DFT results

In the lab, GdTaO4 (C2/c) shows a saturation moment per atom of 1.147 μB (powder, saturating magnetisation at 2 K and 9 T). Calculations on M'-type GdTaO$_4$ with r2SCAN+rVV10 yield a magnetic moment of 0.0 Bohr magnetons per atom.

Calculations on Ge5Te6 (space group R-3m) with optB86b-vdW yield a magnetic moment of 0.0 Bohr magnetons per atom.

With r2SCANh, we obtain for Ag$_4$MnIr$_3$(SO$_4$)$_8$ (space group P$\bar{1}$) (remark: the magnetic order is undecided) a magnetic moment of 0.1 Bohr magnetons per atom.

Calculations on Ba2Rh2In (space group C2/c) with r2SCAN+rVV10 yield a magnetic moment of 0.0 Bohr magnetons per atom.